DFT results

- STeW [P-6m2, hexagonal]: PBE+D3(BJ) volume 20.4 Å³ per atom
- Zn2SeTe [P3m1]: PET-OMat-S (machine-learned potential) volume 26.6 Å³ per atom
- Ba2BiNbO6 [P4/mmm], at 6 GPa: DFT-PBEsol volume 15.0 Å³ per atom
- rock-salt lead sulfide: DFT-PBE bulk modulus 53 GPa [experiment: bulk modulus = 62.2 GPa (300 K)]
- rhombohedral antimony [R-3m, rhombohedral], +2.4% [0001] uniaxial strain: DFT-PBE (remark: doubtful: the k-mesh, or the interpolation on it, may be too coarse) density of states within about 0.2 eV of the Fermi level 0.077 states/eV per atom
- SnO2 (tin dioxide) [P-3m1, trigonal]: PBE+D3(BJ) volume 13.7 Å³ per atom [experiment: SnO2 (P42/mnm): volume = 11.91 Å³/atom (diffraction)]
- zinc-blende gallium nitride [F-43m, cubic]: DFT-PBEsol calculated band gap 1.51 eV [experiment: band gap = 3.28 eV]
- BrMoN [Cmmm, orthorhombic], at p = 6 GPa: revPBE volume 16.1 Å³ per atom
- AsSeSn, two-dimensional structure: DFT-PBEsol formation energy -0.12 eV per atom
- AlGaHfMoO8 [Cm, monoclinic], under biaxial strain of -2.4% in the (010) plane: DFT-r2SCAN (remark: doubtful) mean electron effective mass 1.47 electron masses
- IPbSbSr [R3m, rhombohedral], constrained to the SrPbAsI lattice: rev-vdW-DF2 mean distance to the nearest neighbour 3.119 Å, mean distance from the Sb site to its 6 nearest neighbours 3.102 Å
- Nb2Cu3Ag [R-3m]: PET-OMat-S (machine-learned potential) volume 15.0 Å³ per atom